diamond (C), on the r2SCAN+rVV10 structure by DFT (r2SCAN) (remark: of the electrons alone, at long wavelengths) → refractive index 2.40, birefringence 0.000; vs measured: refractive index = 2.42 (diamond, average index); C (graphite, P63/mmc): size of the birefringence = 0.5 (single crystal)
IrSn2 [Fm-3m] by hybrid DFT (HSE06) → lattice constant a 6.326 Å; vs measured: a = 6.338 Å (fluorite type)
zinc blende HgTe by revTPSS → lattice constant a 6.567 Å; vs measured: a = 6.46 Å (coloradoite, cubic)
LiH [Fm-3m, no. 225] by BEEF-vdW → bulk modulus 36 GPa; vs measured: bulk modulus = 33.7 GPa
xenotime ErPO4 by revPBE+D3 (remark: the highest of several in any direction) → LO phonon at Γ 1158 cm⁻¹
W5B21 [P63/m, no. 176] by vdW-DF-cx → energy of formation -0.23 eV/atom
CuDyGe [P63mc, no. 186] by hybrid DFT (HSE06) → lattice constant a 4.254 Å, lattice constant c 7.233 Å; vs measured: a = 4.231, c = 7.179 Å (polycrystal, 300 K, powder XRD)
rock-salt PbTe [Fm-3m] by PBE0 → volume 34.6 Å³/atom; vs measured: volume = 33.36 Å³/atom (120 K, diffraction)